Simulation summary

TiRuO3 (R-3) by r2SCAN -> average volume per atom 10 Å^3/atom
Na2O (Fm-3m) by PET-MAD-S 1.6+D3(BJ) (machine-learned potential) -> average volume per atom 13 Å^3/atom [observed: volume = 14.25 Å³/atom (diffraction)]
PbInN (P4/nmm) by r²SCAN+rVV10 -> average volume per atom 20 Å^3/atom
SrRhZn (P-6m2) by HSE06 -> average volume per atom 23 Å^3/atom